Simulation summary

Crystal; Symmetry; System; Functional; Remark; Result; measured
WVS₄; P-6m2; neutral vanadium self-interstitial, 24-atom supercell; LDA; doubtful: the cells may differ in a second way, such as a distortion that only some of them made, so their differences needn't come from the stated change; electronic DOS in a window of about ±0.4 eV centered on the Fermi energy 0.368 states/eV per atom; -
AgMg₂GaS₄; Pmn2₁; lithium dopant on a silver site, substituted fraction x = 1/4; PBEsol; -; "lattice constant a 7.994 Å; unit-cell edge length b 6.741 Å; lattice constant c 6.426 Å; average nearest-neighbor distance at the 4-coordinate dopant site 2.452 Å; atomic volume change ΔΩ/Ω0 -0.574 %"; -
BiSbI6; P312; sheet, 2 layers; MACE-MPA-0+D3(BJ) (machine-learned potential); -; cleaving energy 0.19 J m⁻²; -
WMo₆; R-3; -; SevenNet-0 (machine-learned potential); -; atomic volume 16.0 Å3/atom; -
Sc₃AlInN₅; Imm2; -; HSEsol; -; calculated bandgap 2.13 eV; -
YNi₂Si₂; I4/mmm; -; MACE-MPA-0 (machine-learned potential); -; atomic volume 15.2 Å3/atom; volume = 14.97 Å³/atom (diffraction)
Mg₅CdO₆ (100); C2/m; 9.2-Å-thick slab; PBE; -; "mean nearest-neighbour (NN) spacing 2.082 Å; separation of the film's two opposite outermost atomic planes 8.092 Å; minimum nearest-neighbour distance 2.035 Å"; -
Ta₃CN₂ (010); Imm2; 13.5-Å-thick slab; PBEsol; -; calculated bandgap 0.00 eV; -
LaNi₂P₂ (100); I4/mmm; 4.0-Å-thick slab; LDA; -; vacuum work function 3.76 eV; -
Sc₃SbTe₆; -; atomically thin sheet; PBE; doubtful: the cell and its end members may not have kept one structure; mixing energy relative to isostructural Sc₂Te₃ and Sb₂Te₃ sheets -3.557 meV atom⁻¹; -
FeCu (110); P4/mmm; 3.5-Å-thick slab; LDA (VWN); doubtful: it includes the strain energy of another functional's geometry; surface energy 2.39 J m⁻²; -
CaF₂; -; film with its surfaces parallel to the (010) planes, roughly 8 Å in thickness, outermost F sites occupied by Cl; PBE; -; E_vac − E_CBM 3.36 eV; -
HfTeS₂; -; atomically thin sheet; PBE; -; electronic DOS in a window of about ±0.4 eV centered on the Fermi energy 0.091 states/eV per atom; -
BaNi₂P₂ (100); I4/mmm; 4.0-Å-thick slab; LDA; -; vacuum work function 4.74 eV; -
Zn6As2PBr3; P1; -; PBEsol; -; "density 5.145 g/cm3; mean nearest-neighbour (NN) spacing 2.377 Å; lattice constant a 4.049 Å; unit-cell edge length b 6.965 Å; lattice constant c 9.303 Å; mean nearest-neighbour (NN) distance of arsenic for a coordination number of 4 2.425 Å"; -
Ba₂CaIrO₆; Fm-3m; potassium dopant on a barium site, substituted fraction x = 1/6; SevenNet-0 (machine-learned potential); -; substitutional energy 3.37 eV; -
HfPtGe₂; Pmn2₁; -; rev-vdW-DF2; -; calculated bandgap 0.00 eV; -
AlB₂N₃ (010); Cm; 7.9-Å-thick slab; LDA; -; E_vac − E_CBM 2.82 eV; -
ScAlN2; C2/m; -; r2SCAN; -; calculated bandgap 1.23 eV; -
MgZn₄O₅; Cm; neutral zinc-site vacancy (site 3 of 4), 30-atom supercell; LAK; -; "net spin magnetization integrated over the cell 2 μB; maximum local spin moment 0.275 μB"; -
TaNb3Ru4; Cmmm; -; RPBE; -; electronic DOS in a window of about ±0.2 eV centered on the Fermi energy 0.874 states/eV per atom; -
tetragonal WSi₂ (001); I4/mmm; 11.7-Å-thick slab; PW91; -; calculated bandgap 0.00 eV; WSi2 (hexagonal, P6222): band gap = 0.4 eV (film, resistivity vs temperature)
HgP4; P21/c; -; r2SCAN; -; calculated bandgap 0.83 eV; -
Rb2PdC2; P-3m1; -; r2SCAN; doubtful: it includes the strain energy of another functional's geometry; ΔHf -0.09 eV per atom; -